{"compound": "Cu₃AsTe₄", "space_group": "P-43m", "system": "at 0.5 GPa", "method": "HSE06 hybrid DFT", "calculated band gap [eV]": 0.00}
{"compound": "ordered AlAs₀.₂Sb₀.₈", "space_group": "R3m", "method": "AM05", "calculated band gap [eV]": 0.43}
{"compound": "ordered MgSe₀.₅Te₀.₅", "space_group": "P3m1", "system": "+4.5% shear strain between [0001] and [1-100]", "method": "PBE0", "calculated band gap [eV]": 3.26}
{"compound": "ordered BiSBr₀.₅I₀.₂₅Cl₀.₂₅", "space_group": "Fmm2", "method": "DD-r2SCANH", "calculated band gap [eV]": 2.45}
{"compound": "PtNi", "space_group": "R-3m", "lab value": "Pt0.5Ni0.5 (alloy, disordered fcc, Fm-3m): band gap = 0 eV (a metal, no gap)", "method": "DFT-LDA", "calculated band gap [eV]": 0.00}
{"compound": "MoVTe₄", "space_group": "P-6m2", "system": "-3% uniaxial strain along [1-100]", "method": "B3LYP", "remark": "doubtful", "calculated band gap [eV]": 1.04}
{"compound": "NiGa₂S₄", "space_group": "I-4", "lab value": "NiGa2S4 (trigonal layered, P-3m1): optical gap = 1.5 eV (single crystal, reflectance with Kramers-Kronig analysis)", "method": "DFT (PBEsol)", "calculated band gap [eV]": 0.00}
{"compound": "KSnSb", "space_group": "R3m", "lab value": "KSnSb (P63mc): optical gap = 0.54 eV (from a Tauc plot for an indirect gap, at an unstated temperature, by diffuse reflectance)", "method": "HSE06 hybrid DFT", "calculated band gap [eV]": 0.80}
{"compound": "Ga₂AlTe₃", "space_group": "C2/m", "system": "-2.4% uniaxial strain along [010]", "method": "HSE06+D3(BJ)", "calculated band gap [eV]": 2.04}
{"compound": "Mg₂SnPbS₂Se₂", "space_group": "Cm", "system": "-2% uniaxial strain along [001]", "method": "WC", "calculated band gap [eV]": 0.95}
{"compound": "HgCd₅S₃Se₃", "space_group": "P3m1", "method": "GW (G₀W₀@r2SCAN)", "calculated band gap [eV]": 1.21}
{"compound": "CsK₂Ag₃C₆", "space_group": "C2/m", "method": "PBEsol+SOC", "calculated band gap [eV]": 2.45}
{"compound": "AuNCO", "space_group": "Cmcm", "system": "on the lattice of AgNCO", "method": "HSE06+D3", "remark": "doubtful: it relaxed to a cell whose proportions differ from the given one's by over 8%", "calculated band gap [eV]": 2.03}
{"compound": "BaSiP2O8", "space_group": "C2/m", "system": "at 6 GPa", "method": "evGW@r2SCAN", "calculated band gap [eV]": 9.08}
{"compound": "NaYF₄", "space_group": "P4/mmm", "method": "evGW0@PBEsol", "calculated band gap [eV]": 11.02}
{"compound": "SnTiSe2Te2", "space_group": "P2/m", "method": "HSE06 hybrid DFT", "calculated band gap [eV]": 0.00}
{"compound": "Cs₄CuBr₃", "space_group": "Cmmm", "method": "BLYP+SOC", "calculated band gap [eV]": 2.29}
{"compound": "ordered In₀.₅Ga₀.₅P₀.₂₅As₀.₇₅", "space_group": "P3m1", "method": "HISS+SOC", "calculated band gap [eV]": 0.78}
{"compound": "ZnNiCu", "space_group": "Imma", "method": "HSE06 hybrid DFT", "calculated band gap [eV]": 0.00}
{"compound": "Ba2ScAuO6", "space_group": "Fm-3m", "method": "HSE06 hybrid DFT", "calculated band gap [eV]": 3.10}
{"compound": "CoAsS", "space_group": "Pmn2₁", "system": "+2.4% shear strain between [010] and [001]", "lab value": "unstrained CoAsS (cobaltite, Pca21): band gap = 0.6 eV (298 K)", "method": "HSE06 hybrid DFT", "calculated band gap [eV]": 0.80}
{"compound": "La₄Ti₃O₁₂", "space_group": "R-3", "system": "+1.5% biaxial strain in the (0001) plane", "lab value": "unstrained La4Ti3O12 (R-3): band gap = 3.9 eV (powder, diffuse reflectance)", "method": "DD-RSH-CAM", "calculated band gap [eV]": 5.48}
{"compound": "InB₄AsSb₄", "space_group": "R3m", "method": "DFT (PBEsol)", "calculated band gap [eV]": 0.00}
{"compound": "TiMo₄AlC₂", "space_group": "P-6m2", "method": "r2SCAN meta-GGA", "calculated band gap [eV]": 0.00}